Simulation summary

Q: What does r²SCAN give for tetragonal Pb2CdS3 (I4/mmm, #139) ((110) plane strained biaxially by +1.5%)?
A: The volume per atom is 26 Å³ per atom.

Task: estimate the r²SCAN+D3(BJ) result for triclinic C16H8N2 (P-1, #2) (at 3 GPa).
Answer: volume per atom 9 Å³ per atom
As measured, C16H8N2 (P-1) at ambient pressure has a volume of 10.40 Å³/atom (293 K, diffraction).

Q: What does GGA-PBEsol give for La2Au3Sn6 (I4mm)?
A: The volume per atom is 25 Å³ per atom.

Task: estimate the LDA result for SrTe3 (P-421m).
Answer: volume per atom 30 Å³ per atom

Q: What does HSE06+D3 give for orthorhombic IF5 (iodine pentafluoride) (Cmc21, #36) (at 2 GPa)?
A: The volume per atom is 15 Å³ per atom.
Experiment gives IF5 (C2/c) at ambient pressure a volume of 15.91 Å³/atom (diffraction).

Task: estimate the r²SCAN result for cubic NaBaHgSb (F-43m, #216).
Answer: volume per atom 33 Å³ per atom

Q: What does GGA-PBEsol give for orthorhombic AlGaTe3 (Pmm2, #25)?
A: The volume per atom is 31 Å³ per atom.

Q: What does rev-vdW-DF2 give for CuGaTe2 (Pm) (+1.6% biaxial strain in the (001) plane)?
A: The volume per atom is 26 Å³ per atom.